Simulation summary

zinc-blende AlP (F-43m)
functional: r2SCAN+D3(BJ)
calculated minimum direct band gap: 3.771 eV
lab value: smallest direct gap = 3.62 eV (experimental value from Madelung's handbook)

RbBe2BO3F2 (R32), using the CsBe2BO3F2 cell parameters
functional: DFT (LDA)
calculated bandgap energy: 5.1 eV
lab value: unstrained RbBe2BO3F2 (R32): optical gap = 7.75 eV (UV absorption edge)

Ti4Si3Ge (Cmmm)
functional: DFT-r2SCAN
calculated bandgap energy: 0.0 eV

MnZrSiO5 (P-1)
functional: PBE+U
magnetic moment: 0.0 μB/atom

chalcopyrite copper gallium telluride, (001) biaxial strain, ε = -1.6%
functional: DFT-PBE
lowest zone-center optical phonon frequency (negative if imaginary): 55.35 cm^-1

Mg5S3Se2 (R3m)
functional: DFT-PBE
calculated density: 2.543 g/cc
average nearest-neighbor distance ⟨d_NN⟩: 2.489 Å
a: 4.107 Å
c-axis length: 50.39 Å
average Mg-site bond length (4 nearest neighbors): 2.517 Å

W3MoSe8 (Pmm2), -1.5% uniaxial deformation along [010]
functional: PBE+D3(BJ)
remark: doubtful
electron effective mass: 0.74 m₀

β-indium monoselenide (P63/mmc)
functional: optB86b-vdW
structural energy difference relative to the R3m form: 1.66 meV atom⁻¹

Mg4HfSiO8 (C2/m)
functional: MACE-MPA-0 (machine-learned potential)
atomic volume: 11 A^3/atom

InAl3O6 (R3)
functional: PBEsol+D3(BJ)
hole effective mass (harmonic mean over directions): 2.198 m₀

NbTa (P4/mmm)
functional: DFT (LDA)
density of states N(E) averaged over approximately E_F ± 0.2 eV: 1.233 states/eV per atom

TaW (Cmmm), -4.5% uniaxial deformation along [010]
functional: DFT-r2SCAN
a: 3.276 Å
unit cell dimension b: 4.407 Å
c-axis length: 4.620 Å
calculated density: 18.16 g/cc
average nearest-neighbor distance ⟨d_NN⟩: 2.746 Å
minimum distance from W to its nearest neighbors: 2.746 Å

CoAuCu (P3m1)
functional: PET-OMat-S (machine-learned potential)
atomic volume: 14 A^3/atom

CoAgAl (P3m1)
functional: DFT-PBE
magnetic moment: 0.4 μB/atom

Mo4SSeTe6 (Pm)
functional: rev-vdW-DF2
a: 5.987 Å
unit cell dimension b: 3.457 Å
c-axis length: 13.72 Å
calculated density: 7.370 g/cc
average nearest-neighbor distance ⟨d_NN⟩: 2.639 Å
lattice parameter β (conventional cell): 90.01 °

Cu4In3ScO8 (C2/m)
functional: DFT-PBEsol
average Sc-site bond length (6 nearest neighbors): 2.128 Å